compound, space group, case, functional, volume [Å^3/atom], measured
tetragonal ordered Ta0.5Nb0.5C, P4/mmm, uniaxial [110] strain of +1.5%, DFT (PBEsol), 11.1, -
cubic nickel sulphide, Fm-3m, under biaxial strain of -0.5% in the (001) plane, r2SCAN meta-GGA, 12.9, unstrained NiS (R3m): volume = 14.02 Å³/atom (diffraction)
orthorhombic Sc2HfO5, Cmc2_1, uniaxial [100] strain of -2.4%, WC, 13.2, -
VMoN2, P63/mmc, -, DFT (PBEsol), 9.1, -
hexagonal WVSe2Te2, P-6m2, -, rev-vdW-DF2, 22.5, -
hexagonal ordered W0.5Mo0.5Ru3, P-6m2, -, DFT (PBE), 14.3, -
trigonal Mg4S2SeTe, P3m1, -, MACE-MPA-0 (machine-learned potential), 26.9, -
cubic perovskite KMgF3, Pm-3m, -, DFT (PBE), 13.3, volume = 12.67 Å³/atom (diffraction)
tetragonal CdVO3, P4mm, -, MACE-MPA-0 (machine-learned potential), 13.2, CdVO3 (Pnma): volume = 13.39 Å³/atom (diffraction)
monoclinic NbWMo2, Pm, under biaxial strain of -1.5% in the (001) plane, PET-OMAD-S (machine-learned potential), 15.7, -
PbGe7, Pmm2, -, GFN1-xTB (tight binding), 26.2, -
orthorhombic Pt3In3Sn2, Pmm2, under biaxial strain of +0.5% in the (100) plane, MACE-MPA-0 (machine-learned potential), 23.0, -
rock-salt InAs, Fm-3m, -, DFT (PBE), 23.9, InAs (F-43m): volume = 27.79 Å³/atom (diffraction)
In4GaSc3N8, P3m1, -, PET-OMAD-S (machine-learned potential), 14.5, -
trigonal PtCo2Ni, P3m1, -, MACE-MPA-0 (machine-learned potential), 12.5, -
Mn5SbO12, C2/m, +3.6% biaxial strain in the (001) plane, MACE-MPA-0+D3(BJ) (machine-learned potential), 12.6, -
Ni6In2BiSb, Pmm2, +0.5% biaxial strain in the (100) plane, DFT (PBEsol), 15.7, -
cubic potassium metaniobate, -, -, RPBE, 13.4, KNbO3 (P4mm): volume = 12.98 Å³/atom (diffraction)
SnGeSe2, R-3m, +1.5% biaxial strain in the (11-20) plane, DFT (PBE), 25.6, -
tetragonal In5GaBi6, P-4m2, under biaxial strain of +1.5% in the (100) plane, PET-OMAD-S (machine-learned potential), 28.7, -
tetragonal CdSnS2, P4mm, -, rev-vdW-DF2, 24.4, -
monoclinic NbPtS4, P2/m, pressurized to 1 GPa, PBE+D3(BJ), 18.3, -
trigonal Cu6SeS5, P3m1, pressurized to 3 GPa, DFT (PBE), 17.1, -
rhombohedral LuScAl2O6, R3, -, MACE-MPA-0+D3(BJ) (machine-learned potential), 9.9, -
monoclinic ZrMoSi4, P2, uniaxial [001] strain of +1.6%, DFT (PBE), 15.2, -
hexagonal Ta5NbN6, P-6, uniaxial [11-20] strain of -1.2%, DFT (PBEsol), 11.2, -
monoclinic Hf3Ti3N4O6, Cm, under biaxial strain of +1.2% in the (001) plane, DFT (PBEsol), 12.7, -
monoclinic GeSi2O6, C2, under biaxial strain of -0.75% in the (001) plane, rigid-ion Morse (force field), 13.6, -
cubic LaSnAlTiO6, F-43m, uniaxial [001] strain of -3.6%, TPSS, 11.3, -
tetragonal In2AlSb3, I-4m2, -, PBE+D3, 33.8, -
Y6NiI10, P-1, +0.75% uniaxial strain along [001], DFT (PBEsol), 35.6, "unstrained Y6NiI10 (P-1): volume = 36.06 Å³/atom (293 K, diffraction)"
PbRuS4, Cmmm, -, DFT (PBE), 22.7, -